Computed values

| compound | space group | case | functional | remark | ionization potential (IP) [eV] | experimental value |
|---|---|---|---|---|---|---|
| In3Ga2As4Sb | Imm2 | (100) surface, 4.2 Å film | DFT-PBE | - | 4.8 | - |
| Sn3SSe5 | R3, No. 146 | nanosheet, 2-layer slab | PBE+D3(BJ) | doubtful | 6.1 | - |
| ordered GaP0.25As0.75(010) surface | Cm, No. 8 | film thickness 6.0 Å | HSE06@PBE | - | 5.5 | - |
| zinc-blende InP | F-43m | (110) surface, 8.3 Å film | DFT-PBEsol | - | 5.2 | ionisation energy 5.85 eV ((110) face, photoemission) |
| ordered Ga0.5Al0.5As0.75Sb0.25(11-20) surface | R3m, No. 160 | film thickness 4.2 Å | DFT (LDA) | - | 5.4 | - |
| Cd2PCl(11-20) surface | P3m1, No. 156 | film thickness 6.5 Å | DFT-PBEsol | - | 5.4 | - |
| rhenium silver chloride (ReAg2Cl6) | R-3, No. 148 | nanosheet, layer count 1 | rev-vdW-DF2 | - | 6.4 | - |
| ordered PtSe0.25S1.75 | - | neutral vacant Pt site (Vac_Pt) (next to 6 S) in a sheet, 36 atoms per supercell | DFT-PBE | doubtful | 6.1 | - |
| WZ AlAs(10-10) surface | - | film thickness 17.4 Å | HSE06@PBE | - | 5.7 | AlAs (F-43m): ionisation energy 6 eV |
| ScAlN2 | R3m | (11-20) surface, 6.6 Å film | rSCAN | - | 4.5 | - |
| cristobalite SiO2(001) surface | P41212, No. 92 | film thickness 8.8 Å | PBE+D3(BJ) | - | 8.1 | SiO2 (amorphous): ionisation energy 9.4 eV |
| lithium hydride (LiH) | Fm-3m, No. 225 | (110) surface, film thickness 18.3 Å | DFT-PBE | - | 4.2 | - |
| Bi2Sb4Te9 | Cm, No. 8 | nanosheet, layer count 1 | PBE+D3(BJ) | - | 5.0 | - |
| Ge2N2O(010) surface | Cmc21, No. 36 | film thickness 8.8 Å | WC | - | 6.6 | - |
| zinc-blende GaP | F-43m | (110) surface, 3.8 Å film | rSCAN | - | 5.9 | ionisation energy 6.01 eV ((110) face) |
| Sn2GeSe6 | C2/m, No. 12 | nanosheet, 2-layer slab | r²SCAN+D3(BJ) | - | 6.1 | - |